WCl<sub>4</sub> (C2/m) was studied in DFT-r2SCAN, where its energy of formation equals -1.05 eV per atom. In the lab, it shows a formation enthalpy of -443 kJ/mol (298 K).
EuZnGeS<sub>4</sub> (Fddd) was studied in r2SCAN0, where its lattice constant a equals 12.193 Å, its lattice constant b equals 20.646 Å and its lattice constant c equals 20.718 Å. As measured, it has a = 12.234, b = 20.398, c = 20.682 Å (296 K, diffraction, on the paper's own axes).
Within MS2, Na<sub>2</sub>CdGe<sub>2</sub>S<sub>6</sub> (Cc) is found to have a volume of 24.2 Å³ per atom. In experiments on it, the volume is 23.99 Å³/atom (296 K, diffraction).
Within DFT-PBE, C14 Laves phase TiCr<sub>2</sub> is found to have a volume of 13.5 Å³ per atom. Experimentally, TiCr2 (P63/mmc) has a volume of 14.05 Å³/atom (diffraction).